Computed values

K6OSe2 (P-3m1), +4.5% shear strain between [1-100] and [0001]
functional: HSE06
calculated minimum vertical band gap: 2.681 eV
optical transition energy (median): 6.651 eV
E_strained − E_unstrained: 2.300 meV per atom
shearing stress: 0.545 GPa

O1-NiO2 (P-3m1), +3.38% shear strain between [11-20] and [1-100]
functional: rev-vdW-DF2
calculated band-gap energy: 0.65 eV

Mo2NbSnS8 (Amm2), -1.6% uniaxial strain along [001]
functional: GFN1-xTB (tight binding)
density of electronic states g(E) within roughly 0.4 eV on either side of the Fermi level: 0.553 states/eV per atom

Sc2PdRh (P4/mmm), on the lattice of Sc2NiPd
functional: r2SCAN
nearest-neighbor distance averaged over all atoms: 2.789 Å
⟨d⟩ from the Rh site to its 14 NNs: 2.964 Å

Ti4Mn3Pd (P4/mmm)
functional: SevenNet-l3i5 (machine-learned potential)
B_0: 146 GPa

SrTiB4 (P6/mmm)
functional: HSE06
remark: doubtful: it includes the strain energy of another functional's geometry
enthalpy of formation: -0.45 eV/atom

PbBi2S4 (Cmcm)
functional: PBE0
remark: doubtful
extinction coefficient κ (λ = 589 nm): 0.002

ZrNb3Fe (R3m)
functional: revTPSS
calculated band-gap energy: 0.00 eV

PbHfS3 (R-3), on the lattice of BaHfS3
functional: r2SCAN
strong-absorption edge at α = 10 × 10⁴ cm⁻¹: 2.443 eV
reflectance R at λ = 589 nm: 31.33 %
refractive index at 589 nm: 3.542
extinction coefficient κ (λ = 589 nm): 0.042
refractive index at 193 nm: 1.849
extinction coefficient κ (λ = 193 nm): 1.485

C4H12F4O2S2Sn2 (P-1), at 3 GPa
functional: rVV10
remark: without LO-TO splitting
ω_max(Γ): 3120 cm⁻¹

MgHg2Zn3Te6 (P3m1), -3.6% biaxial strain in the (10-10) plane
functional: SevenNet-l3i5 (machine-learned potential)
V/N: 31.7 Å³/atom

CuZn2AlTe4 (Ama2)
functional: optB86b-vdW
calculated band-gap energy: 0.65 eV

Rh2Pd3Pt3 (C222)
functional: PET-OMAD-S (machine-learned potential)
V/N: 14.4 Å³/atom

Zr2Ga3 (Cmcm)
functional: PBEsol
V/N: 18.0 Å³/atom
experimental value: Zr2Ga3 (Fdd2): volume 17.85 Å³/atom (diffraction)

CoPtPd2 (I-4m2)
functional: HSE06
V/N: 14.7 Å³/atom

SnGe3Se3Te (Pm)
functional: LDA
enthalpy of formation: -0.19 eV/atom

Mg2CdZnTe4 (Cm), -1.5% uniaxial strain along [001]
functional: HSE06
electron effective mass m*: 0.16 m₀

Li5RhO4 (C2/m)
functional: TPSS
remark: doubtful: it includes the strain energy of another functional's geometry
enthalpy of formation: -1.59 eV/atom

ordered Hf0.2Ti0.8Te2 (P-3m1)
functional: rev-vdW-DF2
density of electronic states g(E) within roughly 0.4 eV on either side of the Fermi level: 0.501 states/eV per atom

Al4ZrTi2O12 (R-3), -3% uniaxial strain along [11-20]
functional: PET-OMat-S (machine-learned potential)
V/N: 9.9 Å³/atom

Cs2LiRhF6 (Fm-3m)
functional: PBEsol
softest optical mode frequency at q = 0 (negative if unstable): -75.84 cm⁻¹

VNi2Si3 (Ibam)
functional: rSCAN
density of electronic states g(E) within roughly 0.4 eV on either side of the Fermi level: 0.488 states/eV per atom

FeZn13 (C2/m), +1.2% biaxial strain in the (001) plane
functional: r2SCAN
distance from Zn to its farthest first-shell neighbor: 3.103 Å
perpendicular strain ε_⊥ along the (001) normal: -0.926 %

BaCaBiBr (R-3m), -3% uniaxial strain along [1-100]
functional: r2SCAN
mean lateral strain ε_lat: 1.100 %